AM05 run on Ba2CdSeO6 in Fm-3m, No. 225 finished: enthalpy of formation = -1.79 eV per atom
AM05 run on Co2TaSi2 in I4/mmm finished: near-Fermi-level density of states (DOS, window half-width ≈ 0.2 eV) = 0.471 states/eV per atom
DFT-PBEsol run on Th4N4I3Br in I4mm, No. 107 finished: elastic stiffness c13 = 9.65 GPa, elastic stiffness c33 = 11.85 GPa, elastic stiffness c44 = 9.55 GPa, Poisson's ratio (Voigt–Reuss–Hill average) = 0.177, speed of sound (longitudinal, polycrystalline) = 2.719 km s⁻¹, shear sound speed (polycrystalline) = 1.703 km s⁻¹
DFT-HSE06 run on Ca2PtBi3 in R32 finished: enthalpy of formation = -0.51 eV per atom
DFT-PBEsol run on ordered Ga0.2Al0.8N in I4/m, No. 87 finished: electron effective mass = 0.44 m_0
r2SCAN+D3(BJ)-ATM run on MgHg2ZnSe4 in R3m, No. 160, using the MgHg2ZnS4 cell parameters finished: calculated lowest direct band-gap energy E_dir = 0.785 eV
DFT-HSE06 run on copper diselenide (CuSe2) in P63/mmc, No. 194 finished: near-Fermi-level density of states (DOS, window half-width ≈ 0.2 eV) = 0.352 states/eV per atom
SG4 run on Pb3Si5Ge8 in R3m, No. 160 finished: near-Fermi-level density of states (DOS, window half-width ≈ 0.4 eV) = 0.175 states/eV per atom
DFT-PBEsol run on ordered MgS0.5Te0.5 in P3m1, No. 156 finished: E − E(R3m) = -7.59 meV atom⁻¹
GFN1-xTB (tight binding) run on ordered In0.5Ga0.5N in I-42d, No. 122, -0.5% equibiaxial strain in (001) finished: strain-induced change in total energy = 0.266 meV atom⁻¹, mean in-plane stress (negative in compression) = -0.609 GPa
AM05 run on Ti3HfC2N2 in Cmmm, No. 65 finished: near-Fermi-level density of states (DOS, window half-width ≈ 0.2 eV) = 0.317 states/eV per atom
DFT-HSE06 run on MgSc3Mn2 in P4/mmm, No. 123 (remark: doubtful: it relaxed to a cell whose proportions differ from the given one's by over 8%) finished: near-Fermi-level density of states (DOS, window half-width ≈ 0.2 eV) = 0.656 states/eV per atom, spin polarisation near the Fermi level = -3.49 %, G_Hill = 40.63 GPa, isotropic Young's modulus in the Voigt–Reuss–Hill (VRH) scheme = 98.75 GPa, elastic stiffness c11 = 92.50 GPa, elastic stiffness c12 = 38.49 GPa
DFT-PBEsol run on Hg3ZnSeTe3 in Cm, No. 8 finished: enthalpy of formation = -0.22 eV per atom
DFT-r2SCAN run on ordered Sr0.75Ba0.25S in Cmmm, No. 65 finished: enthalpy of formation = -2.44 eV per atom
OFR2 run on ordered Hf0.5Ti0.5Ag in P4mm, No. 99 finished: V/N = 17.7 A^3/atom
DFT-PBEsol run on Ga4N3As in P3m1, No. 156 finished: V/N = 13.7 A^3/atom
DFT-r2SCAN run on YSc2AlN4 in R-3m, No. 166 (remark: without LO-TO splitting) finished: highest-frequency Γ mode without LO–TO splitting = 686 cm^-1
rVV10 run on beta-vanadium(V) oxide, +1.2% equibiaxial strain in (001) finished: V/N = 11.8 A^3/atom; vs observed: unstrained V2O5 (Pmmn): volume = 12.80 Å³/atom (292 K, diffraction)
DFT-r2SCAN run on Sn5SSe3Te in R3m, No. 160 (remark: without LO-TO splitting) finished: highest-frequency Γ mode without LO–TO splitting = 205 cm^-1
DFT-PBEsol run on Li3Ba2SrP3 in R32, No. 155 finished: enthalpy of formation = -0.92 eV per atom
vdW-DF-C09 run on MnSnS4 in P2/m, No. 10, +1.5% [010]/[001] shear strain finished: near-Fermi-level density of states (DOS, window half-width ≈ 0.2 eV) = 0.150 states/eV per atom, spin polarisation near the Fermi level = -8.92 %, maximum spin magnetic moment on a single atom = 2.864 Bohr magnetons
DFT-r2SCAN run on Ta4W4TiRu in P-1, No. 2 finished: enthalpy of formation = -0.13 eV per atom
HSE12 run on SnGe2S6 in C2/c, No. 15 finished: calculated band gap Eg = 3.26 eV
DFT-HSE06 run on LaAgOSe in P4/nmm, No. 129 finished: Debye temperature from elastic constants = 276.4 K